PBEsol+SOC predicts that Mn2VSi (space group P4/mmm, #123) (+1.5% biaxial strain in the (001) plane) has a net magnetic moment of 0.21 μB/atom.
AM05 predicts that Ga2Te5 (space group I4/m) (+2.25% shear strain between [001] and [100]) has a calculated band gap of 0.79 eV. In the lab, Ga2Te5 (I4/m) shows a smallest direct gap of 1.36 eV (film, optical absorption corrected for scattering).